First-principles data

[r2SCAN] paraelectric barium aluminate: volume = 14.9 Å³/atom; vs experiment: volume 14.88 Å³/atom (diffraction)
[MGGAC] tetragonal K2Mg2PSb [P4mm, tetragonal] (remark: doubtful): orientationally averaged effective hole mass (harmonic average) = 0.674 m_e
[PBEsol+DMFT] cubic BaSrMnTeO6 [F-43m, cubic] (remark: not the ground state): largest long-lived d-shell local moment in the paramagnetic state = 4.787 Bohr magnetons, maximum equal-time d-shell moment = 4.810 Bohr magnetons
[PBEsol] ZnGeIn4O8 [R3m]: bulk elastic modulus = 136 GPa
[r2SCAN] Li3PTeSe3 [Cm] (remark: without LO-TO splitting): highest-frequency Γ mode without LO–TO splitting = 426 cm^-1
[PET-OMat-S (machine-learned potential)] tetragonal AuGaSe2 [P4_2/m, tetragonal]: lowest zone-center optical phonon frequency (negative if imaginary) = 40.24 cm^-1
[MACE-MPA-0+D3(BJ) (machine-learned potential)] tetragonal Mg2CdZnO4 [P4mm, tetragonal], ε_biax = -3% in the (001) plane: strain energy Es = 7.754 meV/atom, average in-plane stress (tensile positive) = -2.932 GPa
[PBEsol] orthorhombic TiNi2 [Cmcm, orthorhombic], -1% uniaxial deformation along [010]: lowest zone-center optical phonon frequency (negative if imaginary) = 121.8 cm^-1
[r2SCAN] ZnNbF6 [P312], +1.6% biaxial strain in the (0001) plane: (0001) out-of-plane strain = -1.223 %
[MACE-MPA-0 (machine-learned potential)] rhombohedral GeSi8C [R3m, rhombohedral], 4 GPa (remark: without LO-TO splitting): highest-frequency Γ mode without LO–TO splitting = 653 cm^-1
[r2SCAN+D3(BJ)] monoclinic Hg3Zn3Se3STe2 [Cm, monoclinic]: ΔHf = -0.44 eV atom⁻¹
[PET-MAD-S 1.6+D3(BJ) (machine-learned potential)] SiGe3Te4I4 [P1]: ΔHf = -0.30 eV atom⁻¹
[r2SCAN] tetragonal TaZnGaMg [I-4m2, tetragonal]: basal-plane ρλ = 13.47 10⁻¹⁶ Ω m², ρ0 × λ (∥ c) = 8.310 10⁻¹⁶ Ω m²
[PBEsol] tetragonal MgCdZn2O4 [I-4m2, tetragonal], +3% biaxial strain parallel to (001), zero out-of-plane strain: strain energy Es = 16.89 meV/atom, average in-plane stress (tensile positive) = 8.573 GPa
[r2SCAN] hexagonal SrSiTeO6 [P-6c2, hexagonal]: lowest zone-center optical phonon frequency (negative if imaginary) = 64.66 cm^-1, average electronic part of the relative permittivity = 3.135, n∞ (orientational average) = 1.771, ne − no = -0.135
[r2SCAN] orthorhombic Zr2MgIn [Pmmm, orthorhombic]: electron-phonon coupling strength λ = 0.312, electronic mean free path at T = 300 K = 6.744 nm
[r2SCAN] tetragonal AgSn2 [I4/mcm, tetragonal]: D_calc = 8.062 g/cm3, mean separation ⟨d⟩ between tin and its 15 closest neighbors = 3.436 Å
[PBEsol] orthorhombic Ba2Ni3Ga [Pmm2, orthorhombic]: electronic DOS in a window of about ±0.2 eV centered on the Fermi energy = 0.860 states/eV per atom, Voigt–Reuss–Hill shear modulus = 20.72 GPa, Hill-averaged Young's modulus = 55.48 GPa, Poisson's ratio (Hill) = 0.339, isotropic aggregate VP = 3.637 km s⁻¹, polycrystalline transverse sound velocity = 1.796 km s⁻¹
[PBEsol] fergusonite LaNbO4 [C2/c], +0.8% uniaxial strain along [001]: εs = 24.4; vs experiment: unstrained LaNbO4 (C2/c): static permittivity 19.3 (ceramic, at microwave frequency)
[HSE06] orthorhombic Al3B2As5 [Imm2, orthorhombic], ε_biax = -1.5% in the (100) plane: volume = 18.4 Å³/atom
[PET-MAD-S 1.6 (machine-learned potential)] monoclinic SiGe5P8 [Cc, monoclinic]: polycrystalline transverse sound velocity = 2.940 km s⁻¹, Debye characteristic temperature from elastic data = 346.8 K
[PBEsol] InGa3P2Sb2 [Pm], -1.5% uniaxial strain along [100]: volume = 25.0 Å³/atom
[r2SCAN] monoclinic Na2LaBiTeS3 [Pm, monoclinic], +0.5% uniaxial deformation along [001]: strain energy Es = 0.119 meV/atom, σ (uniaxial, tension positive) = 0.282 GPa
[HSE06] cubic MgYIr4 [F-43m, cubic]: calculated band gap = 0.00 eV